monoclinic MgHgSe2 [C2/m, #12] by PBEsol => lattice constant b 3.925 Å, lattice constant c 6.705 Å, density 6.586 g/cm³, mean distance to the nearest neighbour 2.533 Å, β of the conventional cell 95.44 °
monoclinic TeSe2 [C2, #5] by r2SCAN+D3(BJ) => lattice constant b 4.253 Å, lattice constant c 5.330 Å, density 5.476 g/cm³, mean distance to the nearest neighbour 2.484 Å, β of the conventional cell 91.19 °, shortest distance from Te to its first shell of neighbours 2.604 Å
orthorhombic AgGa2Ge5 [Fmmm, #69] by PBEsol (remark: doubtful) => lattice constant b 8.188 Å
orthorhombic tellurium(IV) oxide [Fdd2, #43] by r2SCAN => lattice constant b 10.39 Å, lattice constant c 4.496 Å, density 5.532 g/cm³, mean distance to the nearest neighbour 1.885 Å, shortest distance from Te to its first shell of neighbours 1.885 Å, longest distance from Te to its first shell of neighbours 2.129 Å; vs lab value: TeO2 (P41212): density 5.75 g/cm³
CsAlSe3 [Cc], +1.6% biaxial strain in the (001) plane by HSE06 => lattice constant b 13.56 Å, density 3.677 g/cm³, mean distance to the nearest neighbour 2.646 Å
InHBr [C2/m] by PBEsol => lattice constant b 4.372 Å, lattice constant c 4.634 Å, density 3.766 g/cm³, mean distance to the nearest neighbour 2.235 Å, β of the conventional cell 105.2 °
orthorhombic B5N4P [Imm2, #44] by r2SCAN (remark: doubtful: two programs disagree under PBEsol) => lattice constant b 13.60 Å, mean distance from the P site to its 4 nearest neighbours 1.844 Å
monoclinic mercuric molybdate [C2/c, #15], uniaxially strained by +1.6% along [100] by r2SCAN => lattice constant b 6.049 Å, lattice constant c 5.123 Å, density 7.267 g/cm³, mean distance to the nearest neighbour 1.850 Å, shortest distance from O to its first shell of neighbours 1.723 Å, longest distance from O to its first shell of neighbours 2.406 Å; vs lab value: HgMoO4 (C2/c): a = 11.282, b = 6.055, c = 5.154 Å (structure determination, on the paper's own axes)
monoclinic Lu2Zr2O7 [C2/m, #12] by r2SCAN (remark: doubtful) => lattice constant b 9.275 Å
orthorhombic silicon ditelluride [Ibam, #72] by HSE06+D3 (remark: doubtful: two programs disagree under rVV10) => lattice constant b 10.04 Å
N [Cmcm], +3% uniaxial strain along [010] by HSE06+D3 => lattice constant b 6.349 Å, lattice constant c 5.871 Å, density 1.079 g/cm³, mean distance to the nearest neighbour 1.102 Å, shortest distance from N to its first shell of neighbours 1.102 Å, longest distance from N to its first shell of neighbours 1.102 Å; vs lab value: unstrained N2 (solid): density 1.026 g/cm³ (solid nitrogen, cryogenic)
orthorhombic oxygen [Cmcm, #63], at a pressure of 3 GPa by r2SCAN+D3(BJ) => lattice constant b 3.873 Å, lattice constant c 2.965 Å, density 2.607 g/cm³; vs lab value: O (solid) at ambient pressure: density 1.568 g/cm³ (0 K)
GeTiO4 [Cc] by r2SCAN (remark: doubtful) => lattice constant b 9.557 Å
orthorhombic Cu2SOH2 [Pmn2_1, #31] by PBEsol (remark: doubtful) => lattice constant b 5.109 Å, lattice constant c 5.741 Å
CaV2O6 [C2/m], -1.5% biaxial strain in the (001) plane by r2SCAN => lattice constant b 3.581 Å, lattice constant c 7.219 Å, density 3.150 g/cm³, mean distance to the nearest neighbour 1.770 Å, shortest distance from O to its first shell of neighbours 1.621 Å, longest distance from O to its first shell of neighbours 2.006 Å; vs lab value: CaV2O6 (C2/m): a = 10.063, b = 3.674, c = 7.04 Å (powder, synchrotron X-ray diffraction, on the paper's own axes)
orthorhombic AgCuO2 [Pmna, #53] by PBEsol (remark: doubtful) => lattice constant b 4.713 Å, lattice constant c 4.032 Å
Na3LiH4S4 [P1] by PBEsol (remark: doubtful) => lattice constant b 5.852 Å, lattice constant c 7.924 Å
RbVOBr4 [C2] by PBEsol (remark: doubtful) => lattice constant b 4.695 Å
orthorhombic RbK2F3 [Immm, #71] by r2SCAN => lattice constant b 5.117 Å, lattice constant c 13.27 Å, density 2.919 g/cm³, mean distance to the nearest neighbour 2.581 Å, mean distance from K to its 5 nearest neighbours 2.562 Å
orthorhombic Cu2SnSiO6 [Pmm2, #25] by r2SCAN+D3(BJ) (remark: not the ground state; doubtful: two programs disagree under rVV10) => lattice constant b 7.896 Å
monoclinic PNO2F6 [C2/m, #12], at a pressure of 2 GPa by HSE06+D3 => lattice constant b 5.543 Å, lattice constant c 4.787 Å, density 2.825 g/cm³, mean distance to the nearest neighbour 1.463 Å
monoclinic tungstic oxide [P2_1/c, #14] by PBEsol => lattice constant b 7.508 Å, density 7.030 g/cm³, mean distance to the nearest neighbour 1.798 Å; vs lab value: a = 7.297, b = 7.528, c = 7.68 Å (monoclinic, powder, P21/n setting, XRD Rietveld refinement, on the paper's own axes), density 7.2 g/cm³ (monoclinic)
RbBeCl3 [Cmc21] by r2SCAN (remark: doubtful: two programs disagree under PBEsol) => lattice constant b 13.58 Å
monoclinic CuAgGa2Br8 [C2, #5], at a pressure of 3 GPa by r2SCAN (remark: doubtful: two programs disagree under PBEsol) => lattice constant b 10.59 Å